Calculated properties

compound & symmetry & case & theory & remark & result & lab value \\
\hline
Mn3NiP & P4/mmm & - & PBE & not the ground state & magnetic moment per atom 1.85 μ_B/atom & - \\
MoPI & P-6m2 & at 1.5 GPa & SCAN & - & near-Fermi-level density of states (DOS, window half-width ≈ 0.2 eV) 0.742 states/eV per atom & - \\
copper scandium oxide (CuScO2) & P4/mmm & - & MACE-MPA-0 (machine-learned potential) & - & average volume per atom 10.6 Å^3/atom & CuScO2 (P63/mmc): volume 12.79 Å³/atom (300 K, diffraction) \\
ordered Hf0.5Zr0.5Si0.5Ge0.5 & Pmma & - & PBE & - & enthalpy of formation -0.52 eV atom⁻¹ & - \\
Cs2V5O13 & I4mm & - & PBE+U & - & largest single-site spin moment (m_max) 0.980 μB & - \\
rhombohedral bismuth & - & ε_biax = +0.75% in the (0001) plane & PBEsol & - & strain along the (0001) plane normal -0.873 % & - \\
S1 Se1 Sn1 & - & two-dimensional crystal, in-plane ε_xx = ε_yy = +0.75% & PBEsol & - & electron affinity 5.46 eV & - \\
ordered Cd0.5Zn0.5Sn0.5Ge0.5O3 & R3 & sheared by +5.4% between the [0001] and [1-100] axes & PBEsol & - & average electron effective mass 0.19 m_0 & - \\